Simulation summary

Rh5Mo [P-62m, No. 189] was studied in PBEsol, where its volume per atom equals 13.7 Å3/atom. Within r2SCAN, TaNbTi2C2 [P3m1] is found to have a volume per atom of 13.5 Å3/atom. Zn3Hg2Se4Te [R3m, No. 160] (-0.5% (0001) biaxial strain) was studied in Stillinger-Weber (force field), where its volume per atom equals 25.8 Å3/atom. YVO4 (yttrium vanadate) [I4_1/amd, No. 141] was studied in PET-OMAD-S (machine-learned potential), where its volume per atom equals 13.1 Å3/atom. When YVO4 (I41/amd) is measured, the volume is 13.28 Å³/atom (diffraction). Within rSCAN, LaAlSeS [Pm] is found to have a volume per atom of 23.8 Å3/atom. Pt2W [I4/mmm, No. 139] was studied in SCAN, where its volume per atom equals 15.0 Å3/atom. L12 GaPt3 [Pm-3m, No. 221] was studied in PBEsol, where its volume per atom equals 14.7 Å3/atom. In the lab, GaPt3 (P4/mbm) shows a volume of 14.76 Å³/atom (diffraction). Zn4S2SeTe [R3m] was studied in LDA, where its volume per atom equals 21.5 Å3/atom. Within PET-OMAD-S (machine-learned potential), AlZn2Cu [Pmm2, No. 25] is found to have a volume per atom of 13.5 Å3/atom. Ag2SrBaP2 [P-3m1, No. 164] was studied in r2SCANh, where its volume per atom equals 24.6 Å3/atom. Ba2LaNbO6 [I4/m] was studied in r2SCAN+rVV10, where its volume per atom equals 16.0 Å3/atom. In experiments on Ba2LaNbO6 (C2/m), the volume is 16.10 Å³/atom (diffraction). ε1-Cu3Ge [Pmmn] (+3% biaxial strain in the (010) plane) was studied in PBEsol, where its volume per atom equals 12.6 Å3/atom. Within PBEsol, ordered Ge0.1Sn0.9 [R3m, No. 160] (-1.5% (0001) biaxial strain) is found to have a volume per atom of 33.0 Å3/atom. Within r2SCAN+rVV10, GaGe2SbSe5 [P3m1, No. 156] is found to have a volume per atom of 24.0 Å3/atom. Within PBEsol, Sc2S3 (discandium trisulfide) [Fddd, No. 70] is found to have a volume per atom of 20.5 Å3/atom. Within r2SCAN+SOC, InKS [P2_1/m, No. 11] (+3% (001) biaxial strain) is found to have a volume per atom of 31.7 Å3/atom. Ga3InPSb2As [Pmm2, No. 25] was studied in r2SCAN+D3(BJ)-ATM, where its volume per atom equals 26.1 Å3/atom. KCl (muriate of potash) [Cmcm, No. 63] was studied in r2SCAN, where its volume per atom equals 38.6 Å3/atom. Measurements on KCl (Fm-3m) find a volume of 30.94 Å³/atom (diffraction). Pb4AgAu [P4/mmm, No. 123] was studied in r2SCAN, where its volume per atom equals 28.2 Å3/atom. Within PBEsol, Ti2NbC2N [P3m1, No. 156] is found to have a volume per atom of 10.1 Å3/atom. Within r2SCAN, NiPt2Hf [I4/mmm, No. 139] is found to have a volume per atom of 15.1 Å3/atom. MoScN3 [Pmc2_1, No. 26] was studied in r2SCAN, where its volume per atom equals 11.9 Å3/atom. MgSrO4 [C2, No. 5] was studied in PET-MAD-S 1.6 (machine-learned potential), where its volume per atom equals 12.2 Å3/atom. PtTiSi [F-43m, No. 216] (8 GPa) was studied in r2SCAN, where its volume per atom equals 16.2 Å3/atom.